First-principles data

Compound	Space group	System	experiment	Method	Remark	Result
orthorhombic ZnSiN₂	-	Nb at the Si position (Nb_Si), 1/8 substitution	-	r²SCAN	-	net spin magnetic moment per cell 1 Bohr magnetons; maximum site-projected spin moment 0.491 Bohr magnetons
K2TeBr6	P21/c	Cl substituting for Br (site 1 of 3), 4.17% Cl	undoped K2TeBr6 (P21/c): optical gap = 2.17 eV (optical)	GGA-PBEsol	-	calculated largest gap near E_F 2.176 eV; calculated HOMO-LUMO gap 2.176 eV
In3GaPSb3	R3m	(11-20) surface, 6.6 Å film	-	HSE	-	EA 4.3 eV
AlCu₂Sc₃	P4/mmm, tetragonal	-	-	rev-vdW-DF2	-	density of states N(E) averaged over approximately E_F ± 0.4 eV 0.779 states/eV per atom
(110)-oriented GaNa₄I₅ surface	C2/m, monoclinic	film thickness 8.6 Å	-	HSE	-	calculated band-gap energy 3.8 eV
AgLuTe₂	P-42₁m, tetragonal	-	-	HSE	-	volume 29 Å³ per atom
1T-PdSe₂	-	two-dimensional (2D) nanosheet, 3-layer	-	rVV10	-	cleavage energy 0.8 J/m^2
(10-10)-oriented PdTiSi surface	P-62m, hexagonal	film thickness 14.7 Å	-	r²SCAN	-	average nearest-neighbor distance 2.493 Å; film thickness measured between the outermost atomic centers 13.60 Å; minimum nearest-neighbour distance 2.356 Å
TiAl3-type InPd₃	-	Ag at the In position (Ag_In), 1/8 substitution	-	HISS	-	density of states N(E) averaged over approximately E_F ± 0.4 eV 0.278 states/eV per atom
FeCoNi4S8	I-4m2	neutral Co interstitial, 28-atom cell	-	OFR2	-	density of states N(E) averaged over approximately E_F ± 0.4 eV 0.543 states/eV per atom
Al₂MgO₄	I4₁/amd, tetragonal	Ge at the Mg position (Ge_Mg), 1/4 substitution	-	DFT-LDA	-	calculated HOMO-LUMO gap 2.155 eV
Pd₃Co₅	P3m1, trigonal	-	-	DFT-LDA	-	density of states N(E) averaged over approximately E_F ± 0.2 eV 0.947 states/eV per atom; spin polarisation in the vicinity of the Fermi level -59.76 %; maximum site-projected spin moment 1.734 Bohr magnetons
Sr2SnO4	P42/ncm	Sc substituting for Sr, 1 in 8	-	r2SCAN+D3(BJ)-ATM	-	ΔE_sub 0.8 eV
CaCu2Al	-	(11-20) film, about 10 Å thick, with Ga for the outermost Al	-	GGA-PBEsol	-	density of states N(E) averaged over approximately E_F ± 0.2 eV 0.572 states/eV per atom
(010)-oriented PdFeSb₄ surface	P2₁/c, monoclinic	film thickness 12.7 Å	-	HSE	doubtful: it includes the strain energy of another functional's geometry	surface formation energy 0.6 J/m^2
Ga₃In₂As₄Sb	Imm2, orthorhombic	-	-	B1WC	-	calculated band-gap energy 0.6 eV
AgNO₃	P2₁2₁2, orthorhombic	Pb at the Ag position (Pb_Ag), 1/8 substitution	-	PET-OMat-S (machine-learned potential)	-	ΔE_sub -1.4 eV
CuRbH₂	Fd-3m, cubic	-	-	MACE-MPA-0 (machine-learned potential)	-	formation enthalpy -0.1 eV atom⁻¹
(11-20)-oriented InTi₂S surface	R3m, rhombohedral	film thickness 10.0 Å	-	BEEF-vdW	-	work function φ 3.8 eV
BiGa₄Au₃Sr₂	P-4m2, tetragonal	neutral Ga-site vacancy (V_Ga) (site 2 of 3), supercell of 30 atoms	-	r2SCAN+D4	-	density of states N(E) averaged over approximately E_F ± 0.4 eV 0.394 states/eV per atom
AgYCa₂Se₄	P2/m, monoclinic	-	-	GGA-PBEsol	-	Debye temperature derived from elastic moduli 271.9 K
CaSb	P6₃/mmc, hexagonal	-	-	DFT-LDA	-	formation enthalpy -1.0 eV atom⁻¹
GaAlIn₈As₁₀	Cm, monoclinic	-	-	GGA-PBEsol	-	volume 27 Å³ per atom
TlTbSe₂	R-3m, rhombohedral	-	-	PET-OMat-S (machine-learned potential)	-	volume 30 Å³ per atom